Simulation summary

- β-gold monoselenide, Cl atom occupying a Se lattice site, 1 in 18: PBE+D3(BJ) lattice parameter a 7.715 angstrom, lattice parameter b 3.736 angstrom, c lattice constant 6.537 angstrom, average distance from the dopant site to its 3 nearest neighbors 2.504 angstrom, per-atom volume change ΔV/V0 0.238 %
- WMoS4 in P-3m1, No. 164, Bi atom occupying a Mo lattice site, 1 in 8: PBE+D3(BJ) lattice parameter a 3.197 angstrom, c lattice constant 24.06 angstrom, average distance from the dopant site to its 6 nearest neighbors 2.609 angstrom, per-atom volume change ΔV/V0 2.319 %
- GaAlBAs3 in P3m1, Si substituting for Ga, 1 in 9: DFT (r2SCAN) lattice parameter a 3.808 angstrom, c lattice constant 9.441 angstrom, average distance from the dopant site to its 4 nearest neighbors 2.354 angstrom, per-atom volume change ΔV/V0 -0.216 %
- fcc cobalt, substitutional Ga atom, 1 in 27: DFT (PBE) lattice parameter a 3.526 angstrom, average distance from the dopant site to its 12 nearest neighbors 2.541 angstrom, per-atom volume change ΔV/V0 0.637 %
- carrollite (copper cobalt sulfide): DFT (r2SCAN) lattice parameter a 9.425 angstrom; vs lab value: a = 9.458 Å (spinel)
- NiCu9 in P-6m2, No. 187, Ag atom occupying a Cu lattice site (site 1 of 5), 11.1% Ag: DFT (r2SCAN) lattice parameter a 2.575 angstrom, c lattice constant 21.00 angstrom, average distance from the dopant site to its 12 nearest neighbors 2.672 angstrom, per-atom volume change ΔV/V0 6.107 %
- InGaS2 in P-6m2: PBE+D3(BJ) lattice parameter a 3.729 angstrom, c lattice constant 15.78 angstrom
- niobium disilicide in P3112, No. 151: DFT (PBEsol) lattice parameter a 4.766 angstrom, c lattice constant 6.570 angstrom
- Cd2ZnTe3 in Cm, No. 8, In atom occupying a Zn lattice site, 1 in 5: DFT (PBEsol) lattice parameter a 7.848 angstrom, lattice parameter b 13.55 angstrom, c lattice constant 4.538 angstrom, average distance from the dopant site to its 4 nearest neighbors 2.911 angstrom, per-atom volume change ΔV/V0 2.646 %
- HfZrS3Te in P3m1, No. 156: PBE+D3(BJ) lattice parameter a 3.658 angstrom, c lattice constant 12.06 angstrom
- Li2RhGa in F-43m, No. 216: DFT (PBEsol) lattice parameter a 5.945 angstrom, ρ_calc 5.896 g/cm^3, mean nearest-neighbour distance 2.574 angstrom, closest atom–atom distance 2.574 angstrom; vs lab value: a = 6.032 Å
- TiSiC2 in P63mc, No. 186, Sb atom occupying a Si lattice site, 25% Sb: DFT (PBE) lattice parameter a 3.283 angstrom, c lattice constant 10.79 angstrom, average distance from the dopant site to its 4 nearest neighbors 2.160 angstrom, per-atom volume change ΔV/V0 6.519 %
- InAuSb2 in R3m, No. 160, Sn atom occupying an In lattice site, 1 in 7: DFT (PBE) lattice parameter a 4.496 angstrom, c lattice constant 22.67 angstrom, average distance from the dopant site to its 4 nearest neighbors 2.858 angstrom, per-atom volume change ΔV/V0 0.010 %
- Si3C in C2/m, No. 12: DFT (r2SCAN) lattice parameter a 11.60 angstrom, lattice parameter b 3.423 angstrom, c lattice constant 6.152 angstrom, lattice angle β of the conventional cell 100.4 °
- PbSnSeTe in R3m: DFT (PBE) lattice parameter a 4.463 angstrom, c lattice constant 21.96 angstrom, ρ_calc 7.003 g/cm^3, mean nearest-neighbour distance 3.095 angstrom, closest atom–atom distance 3.058 angstrom
- Zr3MoN4 in P-6m2, No. 187, Ti atom occupying a Zr lattice site (site 2 of 2), 1 in 12: DFT (PBE) lattice parameter a 3.093 angstrom, c lattice constant 11.04 angstrom, average distance from the dopant site to its 6 nearest neighbors 2.217 angstrom, per-atom volume change ΔV/V0 -1.280 %